r2SCAN run on InCa3NSb2 (Immm), germanium dopant on an antimony site, on 1 of 10 sublattice sites finished: density of states within about 0.4 eV of the Fermi energy = 0.249 states/eV per atom
HSEsol run on RhAsTe (Pca2_1) finished: calculated Eg^dir = 1.435 eV
AM05 run on GaIn5As2Sb4 (Cm) (remark: doubtful: it includes the strain energy of another functional's geometry) finished: formation enthalpy = -0.1 eV per atom
r2SCAN run on In4TlI5 (Immm), neutral indium vacancy (site 2 of 2), 30-atom cell, μi = μi(pure element) finished: formation energy E_f = 0.7 eV
LDA run on YVGe (P4/nmm), (100) surface, 9.6 Å film finished: total magnetic moment per atom = 0.0 μB per atom
ωB97X run on palmierite-type barium orthovanadate finished: calculated largest Eg near the Fermi energy = 10.84 eV, calculated electronic gap between occupied and empty levels = 10.84 eV; vs experiment: band gap = 3.8 eV (powder, diffuse reflectance)
rVV10 run on In2Sb2Se3Te3 (P1), isolated sheet, number of layers: 2 finished: average nearest-neighbor distance ⟨dNN⟩ = 2.898 Å, thickness between the outermost atoms = 17.09 Å, mean interlayer d-spacing = 9.870 Å
mBEEF run on Au2CuMg3Ba3 (P-62m) (remark: doubtful: it includes the strain energy of another functional's geometry) finished: formation enthalpy = -0.4 eV per atom
HSE06+D3(BJ) run on hexagonal GaTe (P63/mmc), Be substituting for Ga, 1 in 16 finished: substitution energy = 0.9 eV
PET-MAD-S 1.6+D3(BJ) (machine-learned potential) run on Zn2Si2As3Sb (C2), bismuth dopant on an antimony site, on 1 of 4 sublattice sites finished: substitution energy = 0.5 eV
SCAN run on BeZnS2 (Pmn21), (110) surface, 9.7 Å film finished: VBM depth below vacuum = 5.8 eV
HSE06 run on AgCuZnSnSe4 (I-4), Bi substituting for Sn, 1 in 4 (remark: doubtful: it includes the strain energy of another functional's geometry) finished: substitution energy = 1.4 eV